Cd2Cu2N [No. 123] / DFT (PBE) / volume 16.3 Å³/atom
PbVS2 [No. 194], -2% (11-20) biaxial strain / PET-MAD-S 1.6 (machine-learned potential) / volume 19.6 Å³/atom
AlIn2N3 [No. 36], -3% strain applied along the [010] axis / PET-OMAD-S+D3(BJ) (machine-learned potential) / volume 13.2 Å³/atom
FeCl2 [C2/m], +0.5% uniaxial strain along [010] / rev-vdW-DF2 (remark: not the ground state) / volume 20.6 Å³/atom [experimental value: unstrained FeCl2 (R-3m): volume = 21.91 Å³/atom (diffraction)]
pseudobrookite Ti2MgO5, P = 5 GPa / rigid-ion Morse (force field) / volume 11.3 Å³/atom [experimental value: Ti2MgO5 (Cmcm) at ambient pressure: volume = 11.37 Å³/atom (diffraction)]
Tl2SnCl6 [Fm-3m] / optB88-vdW / volume 28.2 Å³/atom [experimental value: volume = 27.53 Å³/atom (diffraction)]
Fe2Si3 [P-4c2], +0.75% uniaxial strain along [100] / PET-OMAD-S (machine-learned potential) (remark: doubtful) / volume 11.7 Å³/atom
Ge2SiN4 [No. 9], -3% strain applied along the [010] axis / DFT (r2SCAN) / volume 10.5 Å³/atom